First-principles data

- CuPt-ordered GaAlAs2 [R3m]: DFT (PBEsol) computed band gap 0.81 eV
- cubic NaO₃Cl: SevenNet-l3i5 (machine-learned potential) volume 14.9 Å³/atom; vs experiment: volume 14.18 Å³/atom (diffraction)
- Ag₂ClBr [Amm2, No. 38]: RPBE computed smallest direct gap 1.651 eV
- Sc₄Y₃N₇ [C2/m, No. 12], C2/m atomic arrangement with 43% mixed pairs: DFT (r2SCAN) volume 12.9 Å³/atom
- SnSi₃C₂Ge₂ [Pm, No. 6], 20 GPa: DFT (r2SCAN) density of states within about 0.2 eV of the Fermi level 0.172 states/eV per atom
- Ni₃Co₂Si₁₀ [C2/m, No. 12], (001) biaxial strain, ε = +1%: DFT (PBE) lattice constant a 12.76 Å, lattice constant b 3.846 Å, lattice constant c 9.332 Å, density 4.828 g/cm³, mean distance to the nearest neighbour 2.323 Å, shortest distance from Ni to its first shell of neighbours 2.335 Å
- VTaN₂ [P6̄, No. 174], -0.75% [11̄00] uniaxial strain: DFT (PBE) mean transverse strain 0.198 %
- KScZr2O6 [Amm2]: DFT (r2SCAN) computed band gap 3.94 eV
- ZrNbN2 [P3m1], +4.5% shear strain between [11-20] and [1-100]: PET-MAD-S 1.6 (machine-learned potential) energy relative to the unstrained cell 7.659 meV/atom, shear stress 4.774 GPa
- B2 MgRh: DFT (PBE) (remark: doubtful) density of states within about 0.2 eV of the Fermi level 0.635 states/eV per atom
- Ge₃N₄ [I4̄3d, No. 220]: DFT (PBE) lattice constant a 6.879 Å, density 5.589 g/cm³, mean distance to the nearest neighbour 1.866 Å, shortest distance from Ge to another atom 1.866 Å; vs experiment: Ge3N4 (rhombohedral, R-3): density 5.25 g/cm³ (pycnometry)
- CuSc [Pm3̄m, No. 221], cell parameters taken from YCu: DFT (r2SCAN) density of states within about 0.2 eV of the Fermi level 0.740 states/eV per atom, mean Fermi velocity 4.965 10⁵ m/s
- La2ScFeO6 [P4/mmm], at 9 GPa: DFT (LDA) density of states within about 0.2 eV of the Fermi level 0.382 states/eV per atom, spin polarisation near the Fermi level -78.68 %, largest spin moment on one atom 1.937 μB
- W2MoS6, sheet, +2.4% uniaxial strain in its plane, at right angles to a shortest lattice vector: GFN1-xTB (tight binding) computed smallest direct gap 1.724 eV
- Pt₂Ni [Fm3̄m, No. 225]: DFT (r2SCAN) net moment 0.71 μB/atom
- In6GeS [P-6m2], at 0.5 GPa: DFT (LDA) density of states within about 0.2 eV of the Fermi level 0.392 states/eV per atom
- In2AlPAs2 [Imm2], +3% shear strain between [010] and [001]: DFT (r2SCAN) hole mass (harmonic mean over directions) 0.175 m_e, energy relative to the unstrained cell 3.364 meV/atom, shear stress 1.408 GPa
- ZrHfN₂Br₂, 2D sheet: DFT (PBEsol) computed band gap 1.76 eV
- ZnCdMgS₃ [P3m1, No. 156], (0001) biaxial strain, ε = -1.2%: DFT (PBE) hole mass (harmonic mean over directions) 0.525 m_e, energy relative to the unstrained cell 2.505 meV/atom, mean in-plane stress, positive in tension -1.318 GPa
- TaZrSi₂ [P2₁/m, No. 11], -1.6% [001] uniaxial strain: DFT (PBEsol) lattice constant a 5.145 Å, lattice constant b 3.792 Å, lattice constant c 6.547 Å, density 8.540 g/cm³, mean distance to the nearest neighbour 2.540 Å, shortest distance from Ta to its first shell of neighbours 2.622 Å
- GaAl3O6 [R-3], R-3 order with 12% unlike pairs: DFT (LDA) (remark: doubtful: it includes the strain energy of another functional's geometry) energy of formation -3.05 eV/atom
- B₃N₂P [Cm, No. 8]: MACE-MPA-0+D3(BJ) (machine-learned potential) (remark: doubtful: it relaxed to a cell whose proportions differ from the given one's by over 8%) energy of formation -0.59 eV/atom
- V2WCN2 [Amm2], +3% biaxial strain in the (001) plane: DFT (PBEsol) density of states within about 0.2 eV of the Fermi level 0.112 states/eV per atom, mean in-plane stress, positive in tension 23.09 GPa
- Ge₂C₃ [R3m, No. 160]: r2SCAN+rVV10 density of states within about 0.2 eV of the Fermi level 0.121 states/eV per atom
- MnTe [P6₃/mmc, No. 194], (112̄0) biaxial strain, ε = +1.5%: DFT (PBEsol) mean Fermi velocity 3.331 10⁵ m/s, largest spin moment on one atom 3.646 μB, energy relative to the unstrained cell 1.500 meV/atom, mean in-plane stress, positive in tension 1.134 GPa; vs experiment: MnTe (P63/mmc): ordered moment 4.62 μB (for Mn, at 2 K, by neutron diffraction, on a single crystal)
- GaLiCs₂Cl₆ [P4/mmm, No. 123]: DFT (PBEsol) volume 25.9 Å³/atom
- AlCu [P-1]: DFT (LDA) (remark: doubtful: it includes the strain energy of another functional's geometry) energy of formation -0.24 eV/atom; vs experiment: AlCu (C2/m): formation enthalpy -0.212 eV/atom (298 K)
- In2AlGaAs4 [Pm]: PET-OMat-S (machine-learned potential) volume 26.5 Å³/atom
- Al₂Ta₃Zr₃C₄ [P3m1, No. 156]: MACE-MPA-0 (machine-learned potential) lowest optical phonon at the zone centre (negative if imaginary) 44.61 cm⁻¹
- Zr₂Hf₃O₁₀ [R3̄m, No. 166], 8 GPa: DFT (PBEsol) volume 10.4 Å³/atom
- CdZnCa₄Li₂ [R3̄m, No. 166]: DFT (PBE) density of states within about 0.2 eV of the Fermi level 0.905 states/eV per atom, shear modulus (Hill average) 15.51 GPa, Young's modulus (Hill average) 39.18 GPa, elastic constant C11 51.75 GPa, elastic constant C12 17.96 GPa, elastic constant C13 13.72 GPa
- ScIn2AlN4 [P-42m]: DFT (PBE) density 5.241 g/cm³, mean distance to the nearest neighbour 2.018 Å, lattice constant a 4.872 Å, lattice constant c 4.774 Å, mean distance from the In site to its 4 nearest neighbours 2.179 Å